DFT results

Compound	Space group	Case	Theory	Remark	Highest-frequency Γ mode without LO–TO splitting [1/cm]	measured
EuAs2O4I	P4/mmm, No. 123	-	DFT-PBEsol	without LO-TO splitting	470	-
LiCu$_{3}$TiTe$_{4}$	P$\bar{4}$3m	+3% isotropic strain within the (111) plane	DFT-PBEsol	without LO-TO splitting	330	-
Sc$_{2}$Cd	P6$_{3}$/mmc	-	DFT (r2SCAN)	without LO-TO splitting	257	-
CdHgZn2S4	R3m	-4.5% uniaxial strain along [11-20]	Stillinger-Weber (force field)	without LO-TO splitting	457	-
rock-salt scandium monosulfide	-	-2.25% strain applied along the [001] axis	SOGGA	without LO-TO splitting	383	-
CuAsS	P-3m1	-2.4% biaxial strain in the (10-10) plane, other dimensions held	DFT-PBEsol	without LO-TO splitting	384	-
VPt$_{2}$Ni$_{2}$	C2/m	-	DFT-PBEsol	without LO-TO splitting	245	-
Cu$_{3}$In	Pm$\bar{3}$m	constrained to the Ag$_{3}$In lattice	hybrid DFT (HSE06)	without LO-TO splitting	91	-
Ti$_{2}$VC$_{3}$	Immm	-	PET-OMat-S (machine-learned potential)	without LO-TO splitting	671	-
trimanganese silicide	P6$_{3}$/mmc	-	SevenNet-0 (machine-learned potential)	not the ground state; without LO-TO splitting	292	-
Ti$_{4}$PAsBiSb	P2/m	-1.5% isotropic strain within the (001) plane	DFT (r2SCAN)	without LO-TO splitting	444	-
Ti2ZnAl	I4/mmm	-	HSE12	without LO-TO splitting	319	-
MgAsSe$_{2}$Br	C2/m	-	DFT (r2SCAN)	without LO-TO splitting	290	-
SrAuAs	P-6m2	on the lattice of SrAuP	DFT (r2SCAN)	without LO-TO splitting	205	-
ordered In$_{0.375}$Ga$_{0.625}$Se$_{0.625}$S$_{0.375}$	P3m1	-	rVV10	without LO-TO splitting	294	-
TiVC$_{2}$	P6$_{3}$/mmc	-	MACE-MPA-0 (machine-learned potential)	without LO-TO splitting	617	-
tetrapalladium sulfide	P$\bar{4}$2$_{1}$c	-1% strain applied along the [110] axis	DFT (r2SCAN)	without LO-TO splitting	327	-
hexagonal Sb2Te	P-3m1	-	DFT (LDA)	without LO-TO splitting	170	Sb2Te (P-3m1): highest zone-centre phonon = 162 cm⁻¹ (film, Raman at room temperature)
ScNbCo$_{4}$	F$\bar{4}$3m	-	hybrid DFT (HSE06)	without LO-TO splitting	348	-
Na2CdSnSTe3	Cm	on the lattice of Na2ZnSnSTe3	DFT (r2SCAN)	without LO-TO splitting	329	-
Cs$_{6}$OSe$_{2}$	P$\bar{3}$m1	-	DFT-PBEsol	without LO-TO splitting	235	-
Heusler NbCo2Al	Fm-3m	-	DFT-PBEsol	without LO-TO splitting	323	-
Cu3Au-type Ni$_{3}$In	-	+2.4% strain applied along the [001] axis	MACE-MPA-0 (machine-learned potential)	without LO-TO splitting	229	-
VMo4	R-3m	-	DFT (r2SCAN)	without LO-TO splitting	273	-
SrGeSe$_{2}$	Cm	-	DFT-PBEsol	without LO-TO splitting	182	-
InLaCuGa$_{2}$	I$\bar{4}$m2	-	MACE-MPA-0 (machine-learned potential)	without LO-TO splitting	220	-
RaAl$_{2}$Br$_{6}$	R3	constrained to the RaGa$_{2}$Br$_{6}$ lattice	rVV10	without LO-TO splitting	443	-
ZnBiI	Cmcm	-	SevenNet-l3i5+D3(BJ) (machine-learned potential)	doubtful: it relaxed to a cell whose proportions differ from the given one's by over 8%; without LO-TO splitting	170	-
Mg4ZnO5	R-3m	at 12 GPa	DFT-PBEsol	without LO-TO splitting	715	-
pyrite-type silica	Pa$\bar{3}$	external pressure of 6 GPa	PET-OMAD-S (machine-learned potential)	without LO-TO splitting	821	SiO2 (P42/mnm) at ambient pressure: highest zone-centre phonon = 966.2 cm⁻¹ (Raman)
TaCu2Al3	P4/mmm	-	DFT-PBEsol	without LO-TO splitting	324	-
ScGaAlN$_{3}$	Imm2	-0.75% strain applied along the [010] axis	DFT-PBEsol	without LO-TO splitting	630	-